tetragonal Mo₂Co₂Ni in No. 139 | LDA (remark: doubtful: it includes the strain energy of another functional's geometry) | ΔEf: 0.11 eV per atom
monoclinic Ga₆AlInP₈ in No. 6 | PET-OMAD-S (machine-learned potential) | ΔEf: -0.39 eV per atom
orthorhombic Ti₂N₂S in No. 36 | SCAN (remark: doubtful: it includes the strain energy of another functional's geometry) | ΔEf: -1.48 eV per atom
orthorhombic NbAsO₅ in No. 62 | r²SCAN (remark: doubtful: it includes the strain energy of another functional's geometry) | ΔEf: -2.14 eV per atom
orthorhombic LaYO₂I₂ in No. 74 | PBE+D3(BJ) | ΔEf: -2.98 eV per atom
monoclinic ordered In₀.₈Al₀.₂Sb in No. 8 | SevenNet-l3i5 (machine-learned potential) | ΔEf: -0.13 eV per atom
orthorhombic WGeSi in No. 63 | LDA | ΔEf: -0.21 eV per atom
rhombohedral ZrNb₃C₄ in No. 166 | PET-OMAD-S (machine-learned potential) | ΔEf: -0.73 eV per atom
BaCu2As2 in I4/mmm | MS2 (remark: doubtful: it includes the strain energy of another functional's geometry) | ΔEf: -0.53 eV per atom
monoclinic LiNbO₃ in No. 12 | PBEsol (remark: doubtful: it includes the strain energy of another functional's geometry) | ΔEf: -2.59 eV per atom [experimental value: LiNbO3 (rhombohedral, R3c): formation enthalpy -1342 kJ/mol (powder, 298 K, oxide melt solution calorimetry with thermochemical cycle)]
MnP-type PtSi | AM05 (remark: doubtful: it includes the strain energy of another functional's geometry) | ΔEf: -0.74 eV per atom [experimental value: formation enthalpy -120 kJ/mol (298.15 K)]
IrCo2 in Immm | PBEsol (remark: doubtful) | ΔEf: 0.08 eV per atom